Calculated properties

We ran PBEsol on CdAl2O4 in Imma (at the lattice parameters of CdFe2O4) and found that its bulk modulus is 138 GPa.

When Ti4CoSe8 in C2/m (at the lattice parameters of Ti4CoS8) is calculated with PBEsol+DMFT, the largest lasting moment of a d shell in the paramagnet is 0.369 μB, the largest instantaneous moment of a d shell is 1.500 μB and the mass enhancement of the quasiparticles is 1.349.

When Mn4Co3Fe in P4/mmm is calculated with MEAM (force field), the lowest optical phonon at the zone centre (negative if imaginary) is 98.66 cm⁻¹.

When Mn2Fe3Co3 in R-3m is calculated with vdW-DF2, the density of states within about 0.2 eV of the Fermi level is 1.631 states/eV per atom, the spin polarisation near the Fermi level is -1.00 % and the largest spin moment on one atom is 1.365 μB.

When La3CuSnSe7 in P6_3 is calculated with MACE-MPA-0 (machine-learned potential), the formation energy is -1.43 eV per atom.

When GaAl4AsSb4 in Imm2 is calculated with r2SCAN, the longest distance from Al to its first shell of neighbours is 2.681 Å.

When TaCr2Ga in P4/mmm is calculated with SCAN, the volume is 14.1 Å³ per atom.

When PdSnSe4 in C2/m (initial structure: P-1) is calculated with PBE0, the theoretical smallest direct gap is 1.423 eV.

We ran HSE06 on Y3Zn2Ga in P-3m1 (biaxially strained by +0.8% in the (0001) plane) and found that its theoretical band gap is 0.00 eV.

When Nb2TiGeC4 in P3m1 is calculated with MACE-MPA-0 (machine-learned potential), the elastic constant C44 is 44.16 GPa, the Poisson's ratio (Hill average) is 0.400, the longitudinal speed of sound in a polycrystal is 5.955 km/s, the transverse speed of sound in a polycrystal is 2.433 km/s and the elastic Debye temperature is 347.4 K.

When C4H8N2OS in P2_1/c (at a pressure of 4 GPa) is calculated with r2SCAN+D3(BJ), the volume is 7.8 Å³ per atom. When C4H8N2OS (P21/c) at ambient pressure is measured, the volume is 10.29 Å³/atom (298 K, diffraction).

We ran PBEsol on Ba2Pt3CuSn4 in P-4m2 (uniaxial strain ε = +4.5% along [001]) and found that its theoretical band gap is 0.00 eV.

When D022 TaPd3 in I4/mmm (+1% (110) biaxial strain, out-of-plane dimension fixed) is calculated with PBEsol, the theoretical band gap is 0.00 eV.

When Pt3Ni3Zn2 in Pmmm is calculated with optB86b-vdW+SOC, the net magnetic moment is 0.18 μB per atom.

We ran HSE06 on In2SbAsS6Se2 in P1 and found that its mean electron effective mass is 0.44 electron masses.

When Fe6Pt5Ni in Immm is calculated with PBEsol+DMFT, the largest lasting moment of a d shell in the paramagnet is 2.502 μB and the largest instantaneous moment of a d shell is 2.761 μB.

When ordered BaTe0.5Se0.5 in P4/mmm is calculated with PBEsol, the mean electron effective mass is 0.25 electron masses.

When pyrite-type ZnO2 (uniaxial strain ε = -3% along [111]) is calculated with r2SCAN, the energy relative to the unstrained cell is 5.062 meV/atom and the uniaxial stress, positive in tension is -5.421 GPa.

We ran r2SCAN on ordered Ge0.9Sn0.1 in I-4 (biaxially strained by +1.6% in the (001) plane) and found that its density of states within about 0.2 eV of the Fermi level is 0.005 states/eV per atom, its energy relative to the unstrained cell is 4.195 meV/atom and its mean in-plane stress, positive in tension is 1.883 GPa.

When Co3Ni5 in I-4m2 is calculated with PBEsol, the density is 9.386 g/cm³, the mean distance to the nearest neighbour is 2.429 Å, the lattice constant a is 3.476 Å, the lattice constant c is 13.77 Å and the mean distance from the Co site to its 12 nearest neighbours is 2.448 Å.

We ran r2SCAN on Sr2Y4Au4ZnAgIn6 in Imm2 (at the lattice parameters of Ca2Y4Au4ZnAgIn6) and found that its density of states within about 0.4 eV of the Fermi level is 0.349 states/eV per atom.

When Rb4HfSe4 in I-42m is calculated with MACE-MPA-0 (machine-learned potential), the volume is 50.5 Å³ per atom.

We ran HSE06 on Na2ThSb2 in P-3m1 (+0.75% [1-100]/[11-20] shear strain) and found that its energy relative to the unstrained cell is 0.135 meV/atom and its shear stress is 0.183 GPa.

When SnCd3Se4 in I4/mmm (biaxially strained by -2% in the (001) plane) is calculated with PBEsol, the density of states within about 0.2 eV of the Fermi level is 0.187 states/eV per atom, the energy relative to the unstrained cell is 8.815 meV/atom and the mean in-plane stress, positive in tension is -3.051 GPa.